With PET-OMAD-S (machine-learned potential), we obtain for ScCaSe2 in P4/mmm, No. 123 a volume of 21.9 Å3/atom.

Calculations on hcp Ru in P63/mmc with GFN1-xTB (tight binding) yield a volume of 14.1 Å3/atom. Experimentally, it has a volume of 13.57 Å³/atom (diffraction).